Calculated properties

Calculations on LiO (C2/m) with HSE06+BSE yield a binding energy of the lowest direct exciton of 3.456 eV and an energy of the lowest bright exciton of 4.151 eV.
Calculations on MgCu₂Ga (P4/mmm) with LDA yield a density of states within about 0.2 eV of the Fermi level of 0.249 states/eV per atom and a mean Fermi velocity of 11.04 10⁵ m/s.
With HSE06, we obtain for L21 YPd₂Sn (pressure: 5 GPa) (remark: without LO-TO splitting) a highest zone-center phonon of 183 cm⁻¹.
With HISS, we obtain for Ti₃RePt₂ (P4/mmm) (remark: without LO-TO splitting) a highest zone-center phonon of 333 cm⁻¹.
Experiment gives unstrained Cs2O (R-3m) a smallest direct gap of 2.2 eV (powder, 4.2 K, optical absorption). With PBE0, we obtain for cesium oxide (Fm3̄m) (in the Rb₂O lattice) a computed smallest direct gap of 3.773 eV.
With PBEsol, we obtain for SrSbNO2 (Ima2) a lowest optical phonon at the zone centre (negative if imaginary) of -64.95 cm⁻¹.
With vdW-DF2, we obtain for VTiSiC₃ (P3m1) a volume of 12.3 Å³ per atom.
With HSE06, we obtain for Sr₃La₄O₉ (R3) a density of 5.383 g/cm³, a mean distance to the nearest neighbour of 2.366 Å, a lattice constant a of 6.203 Å, a lattice constant c of 26.73 Å and a mean distance from the La site to its 6 nearest neighbours of 2.448 Å.
With PBEsol, we obtain for Pd4Ni (I4/mmm) (+1% uniaxial strain along [110]) a density of states within about 0.2 eV of the Fermi level of 1.634 states/eV per atom, a spin polarisation near the Fermi level of -40.61 %, a largest spin moment on one atom of 0.918 μB, an energy relative to the unstrained cell of 0.595 meV/atom and a uniaxial stress, positive in tension of 1.279 GPa.
With MS0, we obtain for CsBi₂F₇ (Cmmm) a computed band gap of 3.83 eV.
With PBEsol, we obtain for AgCu₂GaS₄ (I4̄2m) (remark: without LO-TO splitting) a highest zone-center phonon of 354 cm⁻¹.
Calculations on TiPtSe₃Te (P3m1) with HSE06+D3(BJ) yield a volume of 21.3 Å³ per atom.
Calculations on InGa4As3NSb (Cm) with PBEsol yield a computed band gap of 0.00 eV.
Calculations on Ba2PtAu (Amm2) with r2SCAN yield a lowest optical phonon at the zone centre (negative if imaginary) of 46.60 cm⁻¹.
In the lab, BaSi2 (P-3m1) shows a volume of 25.20 Å³/atom (diffraction). Calculations on barium disilicide (P6₃/mmc) with PET-OMat-S (machine-learned potential) yield a volume of 25.6 Å³ per atom.
With SG4, we obtain for CdSiBr6 (R-3) a shear modulus (Hill average) of 13.41 GPa, a Young's modulus (Hill average) of 33.98 GPa, an elastic constant C11 of 36.48 GPa, an elastic constant C12 of 10.87 GPa and an elastic constant C13 of 18.55 GPa.
With PET-MAD-S 1.6 (machine-learned potential), we obtain for Al₂HfZn₃ (P4/mmm) an elastic constant C44 of 81.10 GPa and a Poisson's ratio (Hill average) of 0.356.
With PBEsol+DMFT, we obtain for PtPd2In (P4/mmm) a largest lasting moment of a d shell in the paramagnet of 0.035 μB, a largest instantaneous moment of a d shell of 0.714 μB and a mass enhancement of the quasiparticles of 1.034.
With HSE06, we obtain for Ti₄NiAg (Cmmm) a density of states within about 0.2 eV of the Fermi level of 0.428 states/eV per atom, a shear modulus (Hill average) of 60.63 GPa, a Young's modulus (Hill average) of 158.5 GPa, a Poisson's ratio (Hill average) of 0.307, a longitudinal speed of sound in a polycrystal of 5.895 km/s and a transverse speed of sound in a polycrystal of 3.109 km/s.
With HSE06, we obtain for TaMnIrAl (F-43m) (+1.5% uniaxial strain along [111]) a lattice constant a of 6.089 Å, a density of 13.39 g/cm³, a mean distance to the nearest neighbour of 2.624 Å, a shortest distance from Ir to its first shell of neighbours of 2.625 Å, a longest distance from Ir to its first shell of neighbours of 2.669 Å and a mean transverse strain of -0.336 %.
Calculations on TiMoGe2Si2 (Amm2) (-2% uniaxial strain along [001]) with HSE06 yield a volume of 14.2 Å³ per atom.
Calculations on Ga₃As₂Sb (P31m) with r2SCAN yield a volume of 24.7 Å³ per atom.
Calculations on Mg₃ZrTi₂N₆ (C2/m) with HSE06 yield a density of 4.638 g/cm³, a mean distance to the nearest neighbour of 2.118 Å, a lattice constant a of 5.318 Å, a lattice constant b of 9.219 Å, a lattice constant c of 5.325 Å and a β of the conventional cell of 109.4 °.
Calculations on ordered VMo₀.₇₅W₀.₂₅ (Fmmm) with HSE06 (remark: without LO-TO splitting) yield a highest zone-center phonon of 309 cm⁻¹.